Computed values

formula, system, measured, functional, volume [Å³ per atom]
kesterite CZTS, +0.8% (110) biaxial strain, "unstrained Cu2ZnSnS4 (I-4): volume = 20.02 Å³/atom (293 K, diffraction)", HSE06 hybrid DFT, 20.4